Simulation summary

| crystal | space group | system | theory | remark | result | experiment |
|---|---|---|---|---|---|---|
| S1 Sn1 Te1 | P3m1 | atomically thin sheet, number of layers: 2 | r²SCAN+D3(BJ) | - | DOS near E<sub>F</sub> (about ±0.2 eV) 0.253 states/eV per atom | - |
| Sb2 Te3 | Pnma | - | PBE+D4 | - | mean atomic volume 31.6 Å^3/atom | Sb2 Te3 (R-3m): volume = 31.97 Å³/atom (302 K, diffraction) |
| CoNiCu2 | I-4m2 | (100) surface, 5.3 Å film | SevenNet-0 (machine-learned potential) | - | γ<sub>surf</sub> 1.68 J/m² | - |
| Cd8 S1 Se4 Te3 | R3m | - | PET-OMat-S (machine-learned potential) | - | mean atomic volume 31.7 Å^3/atom | - |
| S2 Se2 V1 W1 | P-6m2 | Bi-for-Se substitution, 1 out of 8 | PBE | - | DOS near E<sub>F</sub> (about ±0.4 eV) 0.363 states/eV per atom; spin polarization near the Fermi level -4.75 %; largest single-site spin moment (m<sub>max</sub>) 0.422 Bohr magnetons | - |
| WTiO4 | I-4m2 | - | PBE | - | unit-cell edge length a 3.933 Å; unit cell dimension c 8.706 Å; mass per unit volume 7.291 g/cc; average nearest-neighbor distance 1.969 Å; separation of the closest pair of atoms 1.968 Å | - |
| Cd1 S3 Zn2(100) slab | Cmc2<sub>1</sub> | 11.9 Å thick layer | HSE06@PBE | - | IP 7.01 eV | - |
| Fe1 Mn1 Ni2(110) slab | Pmmm | 6.3 Å thick layer | PBE | - | average nearest-neighbor distance 2.453 Å; film thickness measured between the outermost atomic centers 4.495 Å; separation of the closest pair of atoms 2.424 Å | - |
| MnNi4 | I4/mmm | - | MEAM (force field) | without LO-TO splitting | top zone-centre optical mode 303 cm-1 | - |
| Mo2SSe3 | P3m1 | P substituting for S (site 2 of 2), 1 in 6 | PBE+D3(BJ) | - | unit-cell edge length a 3.251 Å; unit cell dimension c 24.89 Å; average nearest-neighbor distance at the 3-coordinate dopant site 2.415 Å; ΔV<sub>atom</sub>/V<sub>atom</sub> -0.524 % | - |
| zinc-blende AlAs(110) slab | F-43m | 10.1 Å thick layer | BLYP | doubtful: it includes the strain energy of another functional's geometry | γ<sub>surf</sub> 0.60 J/m² | - |
| Te8 Ti1 W1 | P422 | - | PBEsol | - | lowest ω<sub>opt</sub>(Γ) (< 0 if imaginary) -69.69 cm-1 | - |
| Cd1 Mo1 O6 Te1 | P-42<sub>1</sub>m | - | PBE | doubtful: it includes the strain energy of another functional's geometry | ΔH<sub>f</sub> -1.39 eV per atom | - |
| Ca2 Co1 O12 Si4 Zn1 | C2 | - | rVV10+U | - | total magnetic moment per atom 0.15 μB per atom | - |
| VSe2 | P-3m1 | sheet, 1 layer | vdW-DF-cx | - | DOS near E<sub>F</sub> (about ±0.2 eV) 0.640 states/eV per atom; spin polarization near the Fermi level -15.24 %; largest single-site spin moment (m<sub>max</sub>) 0.445 Bohr magnetons | - |
| Co1 Pd1(11-20) slab | R-3m | 8.0 Å thick layer | LDA | - | total magnetic moment per atom 1.12 μB per atom | - |